DFT results

According to DFT (PBE), Al3Ni5Si2 (space group P4/mmm) has an energy of formation of -0.6 eV/atom.
At the DFT (r2SCAN) level, RbNaN2O6 (space group R3m) shows an energy of formation of -1.0 eV/atom.
According to HSEsol, Pb2RbCsI6 (space group Fm-3m) has a calculated band gap of 1.7 eV.
At the DFT (r2SCAN) level, Cs3B12H12Br (space group R-3m) shows a density of 2.74 g/cm³, an energy above competing phases of -7 meV/atom and a cohesive energy of 4.32 eV/atom.
According to r2SCAN+U+rVV10, TiICl2 (space group C2/m) (remark: the magnetic order is undecided) has a net moment of 0.2 μB/atom.
According to DFT (r2SCAN), TiScLiO4 (space group Pmc2_1) has a volume of 11 Å³/atom.
At the DFT (r2SCAN) level, Mn3FeGeSb (space group Pmm2) shows a volume of 16 Å³/atom.
According to DFT (r2SCAN), InGd (space group P4/mmm) has an energy of formation of -0.6 eV/atom.
At the DFT (PBE) level, PtNi2Fe2 (space group P4/m) shows a largest atomic moment of 2.83 μB, a magnetisation of 1.39 T, a size of the spin polarisation at Fermi level of 52 % and a lead of parallel spins over the best other order of 43 meV per magnetic atom.
At the DFT (r2SCAN) level, Ag3Sb (space group I4/mmm) shows an energy of formation of 0.0 eV/atom. In the lab, Ag3Sb (phase not stated) shows a formation enthalpy of -23 kJ/mol (298 K).
At the hybrid DFT (HSE06) level, boron oxide (B2O3) (space group Cc) shows a volume of 13 Å³/atom. When B2O3 (P3121) is measured, the volume is 9.05 Å³/atom (diffraction).
According to DFT (PBE), RbTlO (space group C2/m) has a net moment of 0.0 μB/atom.
According to DFT (r2SCAN), γ-MgH2 (space group Pbcn) has an energy of formation of -0.3 eV/atom. Measurements on MgH2 (P42/mnm) find a formation enthalpy of -76.15 kJ/mol (298 K).
At the r2SCAN+rVV10 level, PdMgBiRbO6 (space group P312) shows a shear modulus of 29 GPa and a Young's modulus of 73 GPa.
At the DFT (r2SCAN) level, Ta2Ca4O9 (space group P-3c1) shows an energy of formation of -3.3 eV/atom.
According to DFT (r2SCAN), HfBiGdO2 (space group Cmcm) (remark: the magnetic order is undecided) has a net moment of 0.0 μB/atom.